DFT results

Task: estimate the HSE06+D3 result for TaOCl2 in C2/m.
Answer: electronic dielectric constant 4.60, wavenumber of the lowest optical phonon at the Γ point 65 cm^-1, max. Gamma-point phonon frequency (incl. LO/TO splitting) 888 cm^-1, combined spectral width of the hyperbolic regions 614 cm^-1 and lowest IR-active phonon frequency 95 cm^-1

Task: estimate the r2SCAN result for cubic Ac4As3Br in Pm-3m.
Answer: lowest principal value of ρe-ph at 300 K from the r2SCAN functional 29.49 uOhm cm, resistivity ratio of the least conductive to the most conductive direction at the r2SCAN level 1, r2SCAN electron-phonon resistivity at 77 K in the Ziman approximation 5.96 uOhm cm, r2SCAN relative temperature coefficient of the electron-phonon resistivity, d(ln ρ)/dT, at 300 K 0.35 % per K, electron transport lifetime τtr at 300 K (Drude model, r2SCAN) 11.3 fs and Drude plasma frequency calculated with r2SCAN 3.83 eV

Q: What does rev-vdW-DF2 give for monoclinic ordered SCl2I in C2/m?
A: The formation energy is -0.16 eV per atom.

Q: What does HSE06 give for monoclinic calcium aluminum tantalum oxide (CaAlTaO5) in C2/c?
A: The magnetic moment per atom is 0.00 μB per atom.

Task: estimate the r2SCAN result for tetragonal yttrium platinum phosphide (YPt5P) in P4/mmm.
Answer: density 15.82 g/cm^3 and density of states at the Fermi energy 0.22 per eV per atom

Q: What does r2SCAN+rVV10 give for tetragonal K4OI2 in I4/mmm?
A: The mean atomic volume is 33.6 Å3/atom.

Task: estimate the PBEsol result for orthorhombic thorium rhodium silicide (ThRhSi2) in Cmcm.
Answer: formation energy -1.03 eV per atom

Q: What does HSE06 give for CaCN2 in P63/mmc?
A: The calculated minimum direct band gap is 4.80 eV.

Task: estimate the r2SCAN result for trigonal rubidium lithium chromium oxide (RbLiCrO4) in P31c.
Answer: formation energy -2.16 eV per atom

Task: estimate the r2SCAN+rVV10 result for tetragonal Nd2SbTe in P4/mmm.
Answer: formation energy -1.61 eV per atom

Task: estimate the r2SCAN result for rhombohedral yttrium zinc telluride (Y3Zn4Te) in R-3m.
Answer: spin polarization P of the electric current (P < 0 for minority spin) 0.0 %, lowest plasma frequency ωp along any direction 2.42 eV, plasma frequency maximized over polarization directions 3.32 eV, ρλ figure of merit 22.8 10⁻¹⁶ Ω m², (ρλ)_min (best transport axis) 20.2 10⁻¹⁶ Ω m² and ρλ along the worst axis 30.8 10⁻¹⁶ Ω m²

Task: estimate the r2SCAN result for cubic LiMgAgSn intermetallic in F-43m.
Answer: density 5.73 g/cm^3, crystal binding energy relative to isolated atoms 2.60 eV per atom and density of states at the Fermi energy 0.162 per eV per atom

Task: estimate the PBEsol result for monoclinic vanadium telluride (V3Te4) in C2/m.
Answer: formation energy -0.32 eV per atom

Task: estimate the HSE06 result for hexagonal copper beryllium phosphide (CuBeP) in P63mc.
Answer: magnetic moment per atom 0.00 μB per atom

Q: What does r2SCAN+rVV10 give for orthorhombic sodium lithium antimonide (NaLi4Sb4) in Immm?
A: The magnetic moment per atom is 0.00 μB per atom.

Q: What does r2SCAN give for orthorhombic gadolinium nickel boride (Gd2Ni3B6) in Cmmm?
A: The density is 7.87 g/cm^3, the decomposition energy (negative if stable) is 23 meV atom⁻¹, the crystal binding energy relative to isolated atoms is 5.94 eV per atom and the density of states at the Fermi energy is 0.26 per eV per atom.

Task: estimate the r2SCAN+rVV10 result for orthorhombic LiGeBr3 in Pna21.
Answer: mean atomic volume 25.6 Å3/atom

Task: estimate the r2SCAN result for Lu2YS4 in Cmmm.
Answer: mean imaginary relative permittivity ε″ due to interband transitions in the 800–2500 nm range 0.1, volume-normalized absorption cross-section of a small spherical particle in water, averaged over λ = 700–1350 nm 28.4 μm² per μm³ and volume-normalized absorption cross-section of a small spherical particle in water, averaged over λ = 400–700 nm 2.9 μm² per μm³

Q: What does r2SCAN give for HfNiIr6 in P4/mmm?
A: The density is 19.97 g/cm^3, the decomposition energy (negative if stable) is 90 meV atom⁻¹, the crystal binding energy relative to isolated atoms is 7.06 eV per atom and the density of states at the Fermi energy is 0.91 per eV per atom.

Task: estimate the r2SCAN+rVV10 result for AgC2O2 in C2/m.
Answer: density 4.50 g/cm^3, decomposition energy (negative if stable) 448 meV atom⁻¹ and crystal binding energy relative to isolated atoms 5.24 eV per atom

Task: estimate the r2SCAN result for NaAu4Zn2 in I4/mmm.
Answer: density 12.64 g/cm^3, decomposition energy (negative if stable) 9 meV atom⁻¹, crystal binding energy relative to isolated atoms 2.82 eV per atom and density of states at the Fermi energy 0.19 per eV per atom

Task: estimate the HSE06 result for rhombohedral As4O7 in R-3m.
Answer: calculated minimum direct band gap 5.22 eV

Task: estimate the r2SCAN+rVV10 result for tetragonal rubidium thallium aluminum telluride (RbTlAl2Te4) in I422.
Answer: density 5.52 g/cm^3, decomposition energy (negative if stable) 4 meV atom⁻¹ and crystal binding energy relative to isolated atoms 3.34 eV per atom

Task: estimate the r2SCAN+rVV10 result for tetragonal Zr2CoIrBi2 intermetallic in I-42d.
Answer: calculated band-gap energy 1.01 eV

Q: What does full matrix elements in PBEsol, on HSE06's bands give for CsAu in Pm-3m (carriers: holes)?
A: The μh from full matrix elements is 290 cm²/Vs.

Q: What does PBEsol give for tetragonal LaZn2Al2 intermetallic in I4/mmm (wavelength: 633, thickness: 10)?
A: The CIE 1976 a,b chroma is 1, the solar absorptance of a flat surface is 38 %, the T_vis (daylight, 10 nm thick film) is 17 %, the width of the photon-energy range with indefinite permittivity is 0.00 eV and the polarization-dependent reflectance difference (633 nm) is 7 points.

Task: estimate the r2SCAN+rVV10 result for orthorhombic bismuth sulfochloride (BiSCl) in Pnma.
Answer: formation energy -0.82 eV per atom
Experiment gives BiSCl (Pnma) a formation enthalpy of -207.5 kJ/mol (powder, 298 K, decomposition pressure measurements).

Q: What does r2SCAN give for tetragonal K2TiGeSe4 in I-42m?
A: The formation energy is -1.12 eV per atom.

Task: estimate the r2SCAN result for hexagonal cesium cadmium fluoride (CsCdF3) in P63/mmc.
Answer: mean atomic volume 20.6 Å3/atom

Task: estimate the r2SCAN result for tetragonal HgCd(SeCN)4 in I-4.
Answer: εs 6.1

Task: estimate the r2SCAN, for the best-conducting or the mean polarisation result for rhombohedral barium thorium phosphide (BaTh4P5) in R-3m.
Answer: ħω_p of the lowest plasmon (most conductive polarisation or polarisation average) 1.36 eV

Q: What does r2SCAN give for tetragonal calcium copper silicide (CaCu2Si2) in I4/mmm?
A: The density is 4.63 g/cm^3, the decomposition energy (negative if stable) is -35 meV atom⁻¹, the crystal binding energy relative to isolated atoms is 4.28 eV per atom and the density of states at the Fermi energy is 0.29 per eV per atom.